- SnSiO4 in Cmcm: r2SCAN meta-GGA volume 12 Å³ per atom
- intermetallic Sr2Cu5Al5 in Cmmm, no. 65: r2SCAN meta-GGA volume 18 Å³ per atom
- Sc3Zr4N8 in P-1: r2SCAN meta-GGA volume 12 Å³ per atom
- TmRu3B2 in P6/mmm: r2SCAN meta-GGA volume 13 Å³ per atom [experiment: volume 12.97 Å³/atom (diffraction)]
- PdAuIn2 in P-3m1: r2SCAN meta-GGA volume 21 Å³ per atom
- C2O2N2Br2 in P212121, no. 19: r2SCAN+rVV10 volume 18 Å³ per atom [experiment: volume 18.27 Å³/atom (90 K, diffraction)]
- scandium selenide Sc10Se19 in P42/n, no. 86: r2SCAN+rVV10 volume 20 Å³ per atom
- intermetallic K3In4Bi4 in Immm, no. 71: r2SCAN+rVV10 volume 34 Å³ per atom
- platinum beryllium tin arsenide PtBe7Sn8As16 in I-4, no. 82: r2SCAN meta-GGA volume 23 Å³ per atom
- barium bismuth oxide Ba4Bi2O in I4mm, no. 107: HSE06 hybrid DFT volume 38 Å³ per atom
- CdIn2GeN4 in Pmn21, no. 31: r2SCAN meta-GGA volume 14 Å³ per atom
- GaAlAsP in R3m, no. 160: r2SCAN+rVV10 volume 21 Å³ per atom